How well do first-principles methods describe CaAl2SiO4(OH)4 (I41/a)?

Density: calculated: DFT (r2SCAN) 2.98 g/cm³ | expt.: 2.97 g/cm³ (chantalite, calculated from X-ray cell); 2.8 g/cm³ (chantalite, tetragonal)
Volume: calculated: DFT (r2SCAN) 8.85 Å³/atom | expt.: 8.92 Å³/atom (diffraction)